PBE+D3(BJ) gives Ga8Se5S3 [No. 156] a calculated largest gap near EF of 1.021 eV and a calculated energy of the lowest unoccupied state relative to the highest occupied state of 1.021 eV.
LDA predicts that a substitutional As impurity at the S site (AsS) in hexagonal ZnS (substitution level 1/18) has a calculated largest gap near EF of 1.439 eV and a calculated energy of the lowest unoccupied state relative to the highest occupied state of 0.000 eV. Measurements on undoped ZnS (2H, P63mc) find a band gap of 3.91 eV (2 K, gap at Gamma).
PBEsol gives PbAs2O6 [No. 162] a calculated largest gap near EF of 2.190 eV and a calculated energy of the lowest unoccupied state relative to the highest occupied state of 2.190 eV.
HSE06@PBE predicts that AlBN2 [No. 8] has a calculated largest gap near EF of 4.355 eV and a calculated energy of the lowest unoccupied state relative to the highest occupied state of 4.355 eV.
PBE0@PBE predicts that the neutral O interstitial (O_i) in LiBC [No. 194] (54-atom host supercell) has a calculated largest gap near EF of 2.175 eV and a calculated energy of the lowest unoccupied state relative to the highest occupied state of 2.175 eV.
PBE predicts that the neutral Sc vacancy (VSc) (site 2 of 2) in Sc2ZnGeO6 [No. 146] (40-atom host supercell) has a calculated largest gap near EF of 2.537 eV.
HSE06 predicts that a substitutional Al impurity at the Si site (AlSi) in chalcopyrite MgSiN2 [No. 122] (25% Al-doped) has a calculated largest gap near EF of 3.959 eV, a calculated energy of the lowest unoccupied state relative to the highest occupied state of 0.000 eV, a total spin magnetic moment of the cell of 1 μB and a largest on-site spin moment of 0.199 μB. In the lab, undoped MgSiN2 (wurtzite-type superstructure, orthorhombic, Pna21) shows a band gap of 5.6 eV (powder, X-ray absorption and emission spectroscopy).
PBE gives the neutral Li interstitial (Li_i) in diamond cubic Si (32-atom host supercell) a calculated largest gap near EF of 0.597 eV and a calculated energy of the lowest unoccupied state relative to the highest occupied state of 0.000 eV. Measurements on undoped Si (diamond, Fd-3m) find a band gap of 1.17 eV.
PBEsol0 gives a neutral Se vacancy (site 3 of 4) in Hf3TiS4Se4 [P3m1] (48-atom cell) a calculated largest gap near EF of 0.265 eV, a calculated energy of the lowest unoccupied state relative to the highest occupied state of 0.000 eV, a total spin magnetic moment of the cell of 2 μB and a largest on-site spin moment of 0.538 μB.
SCAN gives Ge3Si7 [No. 8] a calculated largest gap near EF of 0.702 eV and a calculated energy of the lowest unoccupied state relative to the highest occupied state of 0.702 eV. As measured, Si0.7Ge0.3 (alloy, amorphous) has an optical gap of 1.5 eV (film, hydrogenated (a-SiGe:H), Tauc plot).
LDA gives WMo3Te8 [No. 25] a calculated largest gap near EF of 0.718 eV and a calculated energy of the lowest unoccupied state relative to the highest occupied state of 0.718 eV.
HSEsol gives neutral Ti on the Pb site (TiPb) in Pb2ZrTiO6 [No. 25] (30-atom host supercell) a calculated largest gap near EF of 1.611 eV, a calculated energy of the lowest unoccupied state relative to the highest occupied state of 1.191 eV, a total spin magnetic moment of the cell of 2 μB and a largest on-site spin moment of 0.754 μB.
PW91 predicts that the neutral As vacancy (VAs) in half-Heusler TiCoAs (24-atom host supercell) has a calculated largest gap near EF of 0.402 eV and a calculated energy of the lowest unoccupied state relative to the highest occupied state of 0.000 eV.
HSE06+D3(BJ) gives Ga substituting for Ge in Ge3SiO8 [R-3] (1 in 6) (remark: doubtful: the moment doesn't fit the electron count, so bands are partly filled on this k-mesh) a calculated largest gap near EF of 3.415 eV, a calculated energy of the lowest unoccupied state relative to the highest occupied state of 0.000 eV, a total spin magnetic moment of the cell of 0.501 μB and a largest on-site spin moment of 0.047 μB.
PBEsol predicts that Zn4TeSe2S [No. 111] has a calculated largest gap near EF of 1.002 eV and a calculated energy of the lowest unoccupied state relative to the highest occupied state of 1.002 eV.
HSE06@PBE predicts that a neutral As-on-S antisite (next to 1 P) in Na6AsPS8 [P-4] (32-atom cell) (remark: doubtful) has a calculated largest gap near EF of 0.846 eV.